DFT results

rutile-type silica, Be(Si) center, 1 out of 16
functional: r2SCAN meta-GGA
calculated largest Eg near the Fermi energy: 6.588 eV
calculated energy gap between occupied and unoccupied states: 0.000 eV
expt.: undoped SiO2 (P42/mnm): optical gap 8.75 eV (single crystal, 290 K, optical absorption threshold)

CoSi (C2/m)
functional: r2SCAN meta-GGA
density: 6.268 g/cc
mean nearest-neighbor separation: 2.307 Å
cell length a: 10.88 Å
lattice constant b: 3.634 Å
c-axis length: 4.764 Å
lattice angle β of the conventional cell: 101.6 °
expt.: CoSi (FeSi type, P213): density 6.506 g/cm³

La2Pt3AgSn4 (P-4m2, #115), V(La)[0] center, 30-atom cell, chemical potentials of the pure elements
functional: HSE06 hybrid DFT
remark: doubtful: it includes the strain energy of another functional's geometry
E_form: 4.6 eV

LaPdP (P63/mmc, #194)
functional: r2SCAN meta-GGA
atomic volume: 21 Å3/atom

Hf4N5 (I4/m, #87), V(Hf)[0] center, calculated in a cell of 36 atoms
functional: HSE06 hybrid DFT
near-Fermi-level density of states (DOS, window half-width ≈ 0.4 eV): 0.000 states/eV per atom

Y3Sb2S(10-10) surface (P-3m1, #164), 3.6 Å thick
functional: HSE06 hybrid DFT
near-Fermi-level density of states (DOS, window half-width ≈ 0.2 eV): 0.596 states/eV per atom

Hf2AsP(11-20) surface (P63/mmc, #194), 5.5 Å thick
functional: DFT (PBEsol)
near-Fermi-level density of states (DOS, window half-width ≈ 0.2 eV): 0.409 states/eV per atom

NbCu2(1 0 1) surface (I4/mmm, #139), 10.5 Å thick
functional: HSE06 hybrid DFT
remark: doubtful: it includes the strain energy of another functional's geometry
E_surf: 2.0 J m-2

ScBiS3 (P21/m, #11)
functional: PET-OMat-S (machine-learned potential)
formation energy: -1.1 eV per atom

RhIn5 (I4/mcm, #140), Pb(In) center (10-fold site), 1 out of 20
functional: OFR2
remark: doubtful: it includes the strain energy of another functional's geometry
substitution energy E_sub: 0.5 eV

Sc3Ru2Co(0 1 0) surface (Cmmm, #65), 6.6 Å thick
functional: BEEF-vdW
calculated energy gap: 0.0 eV

ZrRuRhGa (F-43m, #216)
functional: PET-OMat-S (machine-learned potential)
lowest ω_opt(Γ) (< 0 if imaginary): 172.5 1/cm

SnGeIn4Se8 (R3m, #160), In(Se)[0] center (next to 1 Ge and 3 In), 28-atom cell, chemical potentials of the pure elements
functional: PET-OMat-S (machine-learned potential)
E_form: 1.1 eV

TaWMoSi6(1 1 0) surface (I4mm, #107), 4.5 Å thick
functional: rev-vdW-DF2
workfunction: 4.8 eV

Ti3C2N (Immm, #71)
functional: DFT (PBEsol)
remark: without LO-TO splitting
top zone-centre optical mode: 679 1/cm

CsTlZn2Sb2 (P-3m1, #164), Zn(Sb)[0] center, 24-atom cell, chemical potentials of the pure elements
functional: WC
remark: doubtful: it includes the strain energy of another functional's geometry
E_form: 1.8 eV

Sn6S2SeTe3 (C2/m, #12)
functional: r2SCAN meta-GGA
atomic volume: 29 Å3/atom

In6NP3As2 (Cm), Ga substituting for In (site 4 of 6), 5.56% Ga
functional: r2SCAN meta-GGA
calculated energy gap between occupied and unoccupied states: 0.000 eV

Zr2BrCl3I4 (P1, #1)
functional: PET-OMat-S+D3(BJ) (machine-learned potential)
incompressibility: 10 GPa

ScZn2Ga2 (I4/mmm, #139), Si(Ga) center, 1 out of 10
functional: DFT (PBEsol)
substitution energy E_sub: 0.1 eV

CaCu2Al (P63/mmc), (10-10) surface, 3.6 Å film
functional: DFT-LDA
remark: doubtful: it includes the strain energy of another functional's geometry
E_surf: 1.8 J m-2

Ba4Cu4TeSSe4 (P-1)
functional: PET-OMat-S+D3(BJ) (machine-learned potential)
formation energy: -1.1 eV per atom

Cu3Nb2O8 (P-1, #2), Ga(Nb) center, 1 out of 4
functional: HSE12s
remark: not the ground state
calculated largest Eg near the Fermi energy: 2.691 eV
calculated energy gap between occupied and unoccupied states: 2.691 eV
total magnetization of the cell: 4 μB
largest atomic spin magnetic moment: 0.829 μB
expt.: Cu3Nb2O8 (P-1): band gap 2.5 eV (film, 145 nm, 295 K, UV-vis absorption edge)

Hf3Ta2Ga3 (P63/mcm, #193)
functional: DFT (PBEsol)
near-Fermi-level density of states (DOS, window half-width ≈ 0.4 eV): 0.564 states/eV per atom